| Crystal | Symmetry | Functional | Remark | net magnetization [Bohr magnetons per atom] | experimental value |
|---|---|---|---|---|---|
| Ag3Bi5Br12 | R3 | r2SCAN | - | 0.0 | - |
| P2Pd2Tb | I4/mmm | PBE | 4f moments left out | 0.0 | saturation moment per atom = 1.8 μB (single crystal, in a saturating field, 2 K, extraction magnetometry) |
| cubic Na3SbSe4 | I-43m | r2SCAN+rVV10 | - | 0.0 | - |
| LuYF6 | P-6 | r2SCAN | - | 0.0 | - |
| O4SSc4Se | P6_3/mmc | r2SCAN+rVV10 | - | 0.0 | - |
| Cl7InPb | C2/m | r2SCAN+rVV10 | - | 0.0 | - |
| FIRb | I4/mmm | r2SCAN+rVV10 | - | 0.0 | - |
| Ba3Cl2MgS3 | P6_3/mcm | r2SCAN+rVV10 | - | 0.0 | - |
| LaAlSi | P-6m2 | r2SCAN | - | 0.0 | - |
| rock-salt PSc | Fm-3m | PBE | - | 0.0 | - |
| FeB-type CuGd | - | r2SCAN | the magnetic order is undecided | 4.0 | - |
| GaNi2Sn2 | P-3m1 | r2SCAN | - | 0.0 | - |
| NaHoAl4C4 | P-3m1 | r2SCAN | 4f moments left out | 0.0 | - |
| CaMgSi | P6_3/mmc | PBEsol | - | 0.0 | - |
| Al4As4GeO18 | Cmm2 | r2SCAN | - | 0.0 | - |
| LiTe3Th2 | R3m | r2SCAN+rVV10 | - | 0.0 | - |
| TaO(AsO4) | P4/n | r2SCAN | - | 0.0 | - |
| SbTh2 | I4/mmm | PBE | - | 0.0 | - |
| Cu2InTh2 | P4/mbm | r2SCAN | - | 0.0 | - |
| Nd4Ni2PbSb3 | Amm2 | r2SCAN | 4f moments left out | 0.0 | - |
| BPrPt2 | P6_222 | r2SCAN | 4f moments left out | 0.0 | - |
| Co4N12P6S | I-43m | r2SCAN | - | 0.0 | - |
| BeBiSc3 | Pm-3m | r2SCAN+rVV10 | - | 0.0 | - |
| SrSc2Cu7 | R-3m | r2SCAN | - | 0.0 | - |
| Al4TbTh | F-43m | r2SCAN | 4f moments left out | 0.0 | - |
| Al2N2Ti3 | R-3m | r2SCAN+rVV10 | - | 0.0 | - |
| cubic antiperovskite Ba3OSn | - | PBE | - | 0.0 | - |
| C2TaTb | R-3m | r2SCAN | 4f moments left out | 0.0 | - |
| AlI4Tl | P2_1/m | r2SCAN+rVV10 | - | 0.0 | - |
| AcBRh3 | Pm-3m | r2SCAN | the magnetic order is undecided | 0.1 | - |
| BaSi2 | P6/mmm | PBE | - | 0.0 | - |
| CdF4Nd4S5 | P4/nmm | r2SCAN | 4f moments left out | 0.0 | - |